* skippenite (Bi₂Se₂Te), sheet, 3 layers: HSE06@PBE calculated bandgap energy 1.06 eV [lab value: bulk Bi2Se2Te (alloy, R-3m): band gap = 0.25 eV (ARPES at 10-80 K)]
* KInTe₂ (I4/mcm, tetragonal): GGA-PBEsol highest Γ-point phonon frequency of the simulation cell 183.5 cm^-1
* ordered MgSe₀.₂₅Te₀.₇₅ (P3m1, trigonal), (112̄0) slab, 11.3 Å film: GGA-PBE ionisation energy 5.84 eV
* WTaS3Se (P3m1), neutral S vacancy (site 2 of 6), 36-atom cell, from the pure elements: PET-MAD-S 1.6 (machine-learned potential) (remark: doubtful: it includes the strain energy of another functional's geometry) formation energy 3.69 eV
* Ti₃CN₂ (P3̄m1, trigonal), Hf(Ti) (next to 3 C and 3 N), 16.7% Hf: GGA-PBEsol DOS within ~0.4 eV of EF 0.351 states/eV per atom
* PdPtSTe (R3m, rhombohedral), sheet, 3 layers: rev-vdW-DF2 (remark: doubtful) WF 5.78 eV
* rutile ZnF2 (P42/mnm), (110) surface, 6.8 Å film: r²SCAN EA 4.70 eV
* CoNiAl₂ (I4/mmm, tetragonal): GGA-PBE stiffness matrix element C13 148.4 GPa, stiffness matrix element C33 191.5 GPa, stiffness matrix element C44 126.6 GPa, maximum local spin moment 0.530 Bohr magnetons
* ordered Cd₀.₆Hg₀.₄S₀.₆Se₀.₄ (R3m, rhombohedral), (112̄0) slab, 6.4 Å film: r²SCAN+D3(BJ)-ATM calculated smallest valence-to-conduction band gap at the same k-point 1.524 eV
* disodium sulfate-V, Cl(O), 1 in 16: r²SCAN lattice parameter a 6.384 angstrom, lattice parameter b 10.21 angstrom, c-axis length 12.04 angstrom, mean nearest-neighbor distance dNN of the dopant site 2.526 angstrom, relative change in volume per atom 10.63 %
* Al₂GeSiO₇ (Cm, monoclinic), (010) slab, 3.9 Å film: HSE06@PBE calculated bandgap energy 2.96 eV
* ordered Zn₀.₅Hg₀.₅S₀.₅Te₀.₅ (P3m1, trigonal): GGA-PBE calculated bandgap energy 0.00 eV
* W₅Mo₂ (C2/m, monoclinic), (001) slab, 5.3 Å film: GGA-PBE WF 3.79 eV
* lanthanum yttriate (P3̄m1, trigonal), (112̄0) slab, 5.6 Å film: GGA-PBE EA 0.75 eV
* ordered Zr₀.₅Ti₀.₅PCl (Pm, monoclinic), sheet, 2 layers: r²SCAN+D3(BJ) average distance from each atom to its closest neighbor 2.482 angstrom, z_max − z_min of the atomic positions 9.034 angstrom, average interlayer distance d 6.009 angstrom
* Mg₃H₂Cl₄ (I4/mmm, tetragonal), (100) slab, 10.9 Å film: GGA-PBEsol E_surf 0.19 J m⁻²
* Ti2NbCN2 (P-3m1), (10-10) surface, 7.9 Å film: GGA-PBEsol DOS within ~0.2 eV of EF 0.389 states/eV per atom
* WMo₂S₆ (Cm, monoclinic), sheet, 2 layers: HSE06@PBE (remark: doubtful) ionisation energy 5.58 eV
* Mo (Im-3m), (111) surface, 5.4 Å film: BLYP E_surf 2.46 J m⁻² [lab value: Mo (bcc, Im-3m): mean surface energy = 2.2 J/m²]
* tungsten(IV) telluride, sheet, under +2% of biaxial strain in its plane: MS2 ionisation energy 4.92 eV
* PbGe (F4̄3m, cubic), (110) slab, 18.2 Å film: GGA-PBE average distance from each atom to its closest neighbor 2.776 angstrom, slab thickness between the outermost nuclei 16.56 angstrom, shortest interatomic distance 2.751 angstrom
* Ga5AlAs6 (R3), neutral As-on-Al antisite, 48-atom cell: DFT-LDA (remark: doubtful) M_tot per cell 0.000 Bohr magnetons
* Al2PAs (Pmn21): PET-OMAD-S (machine-learned potential) θD from the mean sound velocity 423.5 K
* yttrium orthotantalate (P2₁, monoclinic), N(O) (site 2 of 4), 1 in 16: r²SCAN+D3(BJ)-ATM M_tot per cell 1 Bohr magnetons, maximum local spin moment 0.591 Bohr magnetons
* B3Al3P5As (Pmm2), neutral P vacancy (site 2 of 3), 24-atom cell: r²SCAN M_tot per cell 1 Bohr magnetons, maximum local spin moment 0.166 Bohr magnetons
* BiSb₃S₂Te₄ (Cm, monoclinic): DFT-LDA (remark: doubtful: the gap is so narrow that the bands may be crossed or inverted) calculated smallest valence-to-conduction band gap at the same k-point 0.076 eV
* In₄AsN₃ (Pm3̄m, cubic): PET-OMAD-S (machine-learned potential) (remark: doubtful: the cell and its end members may not have kept one structure) energy relative to the composition-weighted average of InN and InAs in their Fm3̄m forms 404.7 meV atom⁻¹
* ordered HfS₀.₅Se₁.₅ (Pm, monoclinic), sheet, 2 layers: rev-vdW-DF2 ionisation energy 5.80 eV
* rock-salt rubidium bromide, neutral V(Rb), 32-atom cell: GGA-PBE calculated widest DOS gap near the Fermi level EF 4.628 eV, calculated occupied-unoccupied gap 0.000 eV [lab value: undoped RbBr (rocksalt, Fm-3m): band gap = 7.4 eV]
* RbCu₄S₃ (P4/mmm, tetragonal), neutral V(Cu), 32-atom cell, from the pure elements: DFT-LDA (remark: doubtful: it includes the strain energy of another functional's geometry) formation energy 0.63 eV
* Nb₂AlC MAX phase, neutral V(C), 32-atom cell, from the pure elements: PET-OMAD-S (machine-learned potential) formation energy 2.50 eV
* CsCl-type ruthenium monosilicide (Pm3̄m, cubic), (110) slab, 10.4 Å film: GGA-PBEsol WF 5.00 eV